{"compound": "Zr3PdPt2Zn3In3", "space_group": "Imm2, #44", "method": "vdW-DF2", "V/N [Å³/atom]": 19.9}
{"compound": "Zr4CdSiC2", "space_group": "P-6m2, #187", "method": "DFT (PBEsol)", "V/N [Å³/atom]": 16.8}
{"compound": "MnWB4", "space_group": "Immm, #71", "method": "OFR2", "V/N [Å³/atom]": 8.4}
{"compound": "wurtzite CdS", "space_group": "P6_3mc, #186", "system": "+2% [11-20] uniaxial strain", "experimental value": "unstrained CdS (P63mc): volume 25.12 Å³/atom (diffraction)", "method": "vdW-DF-C09", "V/N [Å³/atom]": 25.3}
{"compound": "In5GaAs2P4", "space_group": "C2, #5", "method": "PET-OMAD-S (machine-learned potential)", "V/N [Å³/atom]": 25.3}
{"compound": "ordered Si0.5Ge0.5O2", "space_group": "P1, #1", "method": "MACE-MPA-0 (machine-learned potential)", "V/N [Å³/atom]": 16.4}
{"compound": "TiW", "space_group": "Pmm2", "method": "DFT-LDA", "V/N [Å³/atom]": 15.6}
{"compound": "LaYO3", "space_group": "P-3m1, #164", "system": "+1% [0001] uniaxial strain", "method": "DFT (PBEsol)", "V/N [Å³/atom]": 14.7}